DFT results

## Cu5ZnO8 [I-4m2]
Boltzmann equation in the hybrid HSE06 results
remark: without scattering by spins
ratio of the best direction's lattice thermal conductivity to the worst's at 300 K by the Boltzmann equation in HSE06: 1.31
lattice thermal conductivity in its worst direction at 300 K by the Boltzmann equation in HSE06: 9.01 W/(m K)
mean lattice thermal conductivity in HSE06 at 300 K: 10.9 W/(m K)

## Be2PH [R-3m], element: P
r2SCAN-L results
mean shielding of ³¹P: 808 ppm
spread of ³¹P's shielding between its sites: 0 ppm

## Mg5Bi2Sb8 [I4122], temperature: 900, bands: hse06, carriers: electrons, doping: 19
AMSET without the carriers' screening of phonons (r2SCAN's bands fitted to HSE06's, with spin-orbit coupling) results
Seebeck coefficient with 10¹⁹ electrons per cm³ at 900 K by AMSET: -412 μV/K
peak power factor with electrons at 900 K by AMSET: 31.7 μW/(cm K²)
peak power factor with electrons at 900 K by AMSET along the best axis: 37.9 μW/(cm K²)
ratio of the best axis's peak power factor with electrons at 900 K by AMSET to the worst axis's at that doping: 2.0
peak figure of merit with electrons at 900 K for an assumed lattice: 1.82

## Be3SiAs2Se2 [P-4m2]
r²SCAN results
bulk modulus: 82 GPa

## ZrMo6S8 [P1]
an independent-particle absorption spectrum (r2SCAN, shifted to HSE06's gap) results
remark: by direct transitions alone, 0.16 eV above the indirect gap
photon energy at which absorption reaches 1 per μm: 1.26 eV

## Ti2SiC MAX phase, (10-10) slab
r²SCAN results
work function: 4.1 eV

## Ge5AsTe4 [I4/mmm]
r2SCAN+rVV10 results
volume: 25 Å³ per atom

## Sc4GaO [Cmcm]
r²SCAN results
resistivity at 300 K of a square wire 8 nm wide in r2SCAN, with any correction for spin-orbit coupling: 103.6 μΩ cm
Drude lifetime of the electrons at 300 K in r2SCAN, with any correction for spin-orbit coupling: 8.9 fs
phonon-limited resistivity at 77 K by Ziman's formula in r2SCAN, with any correction for spin-orbit coupling: 16.55 μΩ cm
plasma energy in r2SCAN, with any correction for spin-orbit coupling: 2.36 eV
rise of the phonon-limited resistivity with temperature at 300 K: 0.368 % per K
ratio of the highest to the lowest resistivity by direction in r2SCAN, with any correction for spin-orbit coupling: 1.85

## TiTa3CoOs3Sb4 [R3m]
r²SCAN results
net moment: 0.0 μB per atom

## TlNbI3Br3 [R3]
r2SCAN, static, by perturbation theory results
largest static d for like polarisations: 173.40 pm/V
powder-averaged static d: 126.28 pm/V

## scrutinyite (plumbic oxide)
r2SCAN+rVV10 results
width of the hyperbolic range of photon energy: 0.00 eV
chroma C*: 0.0
lightness L*: 53
redness a*: 0.00
yellowness b*: 0.0
share of sunlight that a flat surface absorbs: 78 %

## KNa4Ca4(AsO4)4F [P1]
HSE06 results
theoretical least direct gap: 5.71 eV

## SrYMgCoO6 [Pc]
r²SCAN results
theoretical band gap: 0.0 eV

## Ni3ZnAlGe5 [Immm], (121) slab, NM calculation
PBEsol results
work function: 4.4 eV

## Co2InP [Pmmn], spin-orbit: if heavy
r²SCAN results
resistivity at 300 K of a square wire 8 nm wide in r2SCAN, with any correction for spin-orbit coupling: 19.0 μΩ cm

## lithium chromite (LiCrO2) [Pnma]
r2SCAN+rVV10 results
largest atomic moment: 2.36 μB
magnetisation: 0.00 T
lead of parallel spins over the best other order: -58 meV per magnetic atom
observed: LiCrO2 (R-3m): ordered moment = 2.68 μB (for Cr, neutron diffraction)

## tantalum disilicide (TaSi2) [I4/mmm], (110) slab
PBEsol results
surface energy: 2.4 J/m²

## PbNd2S4 [I-42d], (211) slab
r²SCAN results
surface energy: 0.6 J/m²

## technetium (Tc) [Pm-3n]
r²SCAN results
volume: 14 Å³ per atom
observed: Tc (P63/mmc): volume = 14.30 Å³/atom (diffraction)

## inverse spinel magnesium orthostannate [Imma]
Boltzmann equation in r2SCAN results
share of the lattice thermal conductivity that is tunnelling between modes at 300 K by the Boltzmann equation in r2SCAN: 1.57 %
ratio of the best direction's lattice thermal conductivity to the worst's at 300 K by the Boltzmann equation in r2SCAN: 1.40
lattice thermal conductivity in its worst direction at 300 K by the Boltzmann equation in r2SCAN: 20.75 W/(m K)
mean width of the phonons, as a share of their frequency, at 300 K by the Boltzmann equation in r2SCAN: 0.85 %
mean lattice thermal conductivity at 300 K by the Boltzmann equation in r2SCAN: 23.83 W/(m K)
mean lattice thermal conductivity in r2SCAN at 300 K in grains of 20 nm: 6 W/(m K)

## Cu2MgTiO4 [P2/m]
r2SCAN+U results
shear modulus: 58 GPa
Young's modulus: 154 GPa

## ScAlO3 [P63cm], (11-20) surface
r²SCAN results
ionization potential: 6.5 eV

## MgIn2SnN4 [Pmn21], (110) slab
r2SCAN+rVV10 results
ionization potential: 5.2 eV

## LiAlSe2 [P-4m2], temperature: 300
Boltzmann equation in r2SCAN+rVV10 results
mean lattice thermal conductivity at 300 K by the Boltzmann equation in r2SCAN: 21.79 W/(m K)
lattice thermal conductivity in r2SCAN with dispersion forces at 300 K in the worst direction: 9.30 W/(m K)
ratio of the best direction's lattice thermal conductivity to the worst's at 300 K by the Boltzmann equation in r2SCAN: 3.00
mean width of the phonons, as a share of their frequency, at 300 K by the Boltzmann equation in r2SCAN: 0.70 %
share of the lattice thermal conductivity that is tunnelling between modes at 300 K by the Boltzmann equation in r2SCAN: 0.00 %